DFT results

InAl2P3, (010) film, about 12 Å thick ({110} on the underlying cubic axes) by GGA-PBE => ionization energy 5.5 eV
AuAg9InSn in Pm, Mg substituting for Ag (next to 8 Ag, 2 Au and 2 Sn), 1 in 18 by GGA-PBEsol => density of states within about 0.4 eV of the Fermi level 0.290 states/eV per atom
Ta in Im-3m, (110) surface, 16.3 Å film by GGA-PBE => density of states within about 0.2 eV of the Fermi level 1.318 states/eV per atom
ordered Ga0.25Al0.75As in #8 by HSE06@PBE => computed band gap 1.8 eV; vs observed: Ga0.25Al0.75As (alloy, F-43m): band gap 2.0 eV (300 K, indirect, Schottky barrier photoresponse)
Tl6TaNbS4Se4 in Cmm2 by MACE-MPA-0 (machine-learned potential) (remark: doubtful: it relaxed to a cell whose proportions differ from the given one's by over 8%) => volume 30 Å³ per atom
NbAs (niobium arsenide) in #109 by GGA-PBEsol => lattice constant a 3.441 Å, lattice constant c 11.57 Å, density 8.135 g/cm³, mean distance to the nearest neighbour 2.602 Å, shortest distance between two atoms 2.602 Å; vs observed: a = 3.452, c = 11.68 Å (NbAs type), density 7.93 g/cm³ (tetragonal)
ScNbGa2Sb2 in Amm2 by MACE-MPA-0 (machine-learned potential) => volume 20 Å³ per atom
HfZr in P-6m2, (11-20) surface, 6.3 Å film by r²SCAN (remark: doubtful) => density of states within about 0.2 eV of the Fermi level 0.880 states/eV per atom
ordered Si0.5Ge0.5 in #166 by PET-OMAD-S (machine-learned potential) => volume 21 Å³ per atom
GeBi2S2Te2, Br substituting for S (6-fold site) in a sheet, 1 in 8 by GGA-PBEsol (remark: doubtful: the moment doesn't fit the electron count, so bands are partly filled on this k-mesh) => net spin moment of the cell 0.585 μB, largest spin moment on one atom 0.017 μB
Bi3GeSbTe7 in #156, neutral Bi-on-Te antisite defect (site 2 of 7), 36 atoms per supercell, pure elements as reference by rev-vdW-DF2 (remark: doubtful) => formation energy 1.2 eV
ordered Ga0.25Al0.75N in #215, C on the N site, 1-in-16 replacement by revTPSS (remark: doubtful: it includes the strain energy of another functional's geometry) => substitution energy 4.4 eV
FeB-type SiTi(0 0 1) surface, 7.5-Å-thick slab by GGA-PBE => density of states within about 0.2 eV of the Fermi level 1.065 states/eV per atom
tetragonal SrHfO3 in I4/mcm, Ba substituting for Sr, 1 in 8 by GGA-PBEsol => computed widest gap near the Fermi level 3.919 eV, computed gap between filled and empty levels 3.919 eV; vs observed: undoped SrHfO3 (cubic perovskite, Pm-3m): band gap 6.1 eV
MoSSe in P3m1 by PBE+D3(BJ) => lattice constant a 3.212 Å, lattice constant c 24.82 Å; vs observed: MoSSe (P3m1): a = 3.25 Å (film, 1 layer, 13 K, STM height profile)
Fe-Pt-Ni compound FePtNi in #156, (11-20) surface, 4.0-Å-thick slab by r²SCAN => magnetic moment 1.5 μB per atom
Mg2PbP2 (magnesium lead phosphide) in #115 by r²SCAN => volume 22 Å³ per atom
Fe-Co-Pd compound FeCoPd in #107, (1 0 0) surface, 5.8-Å-thick slab by GGA-PBE => magnetic moment 1.8 μB per atom
SrAl2Si2 in P-3m1, (11-20) surface, 8.4 Å film by GGA-PBEsol => mean distance to the nearest neighbour 2.600 Å, distance between the film's outermost nuclei 6.531 Å, shortest distance between two atoms 2.438 Å
OS3Zr2 in #26 by GGA-PBEsol => formation energy -2.0 eV per atom
AlN (aluminum nitride) in #139, neutral Al vacancy, biaxial ε∥ = -2% on (001), 32 atoms/cell by GGA-PBE => mean outward shift of the defect site's first shell of neighbours 0.081 Å, largest shift of a host atom 0.110 Å
MnSe in R-3m, neutral Mn vacancy, 28-atom cell, Mn-rich by GGA-PBEsol (remark: doubtful) => formation energy 0.1 eV
InGaPSb in R3m, neutral In vacancy, 28-atom cell by GGA-PBE => density of states within about 0.4 eV of the Fermi level 0.226 states/eV per atom
WV2MoO10 (tungsten vanadium molybdenum oxide) in #81, two-dimensional crystal, N = 2 layers by PBE+D3(BJ) => cleavage energy 0.6 J/m²
face-centered cubic Co(1 1 0) surface, 8.7-Å-thick slab by DFT-LDA => magnetic moment 1.6 μB per atom
Ta-Mo compound TaMo4 in #69, (0 1 0) surface, 6.8-Å-thick slab by GGA-PBE => surface energy 2.8 J/m²
LuScAlN3 (lutetium scandium aluminum nitride) in #44, (0 1 0) surface, 9.0-Å-thick slab by r²SCAN => surface energy 1.1 J/m²
c-BN by PW91 (remark: doubtful: it includes the strain energy of another functional's geometry) => formation energy -1.2 eV per atom; vs observed: formation enthalpy -266.1 kJ/mol (cubic (c-BN), 298 K)
ordered SnS1.5Te0.5 in #156, Bi on the Te site, 1-in-4 replacement by r2SCAN+rVV10 (remark: doubtful: it includes the strain energy of another functional's geometry) => substitution energy 0.2 eV
RuPtGeSi in P21, neutral Ru vacancy, 32-atom cell, from the pure elements by GGA-PBE => formation energy 1.0 eV
R8 Ge in R-3, In substituting for Ge (site 2 of 2), 1 in 32 by GGA-PBE => density of states within about 0.4 eV of the Fermi level 0.196 states/eV per atom
TiMoC (titanium molybdenum carbide) in #156, (11-20) surface, 7.5-Å-thick slab by SevenNet-0 (machine-learned potential) => surface energy 2.6 J/m²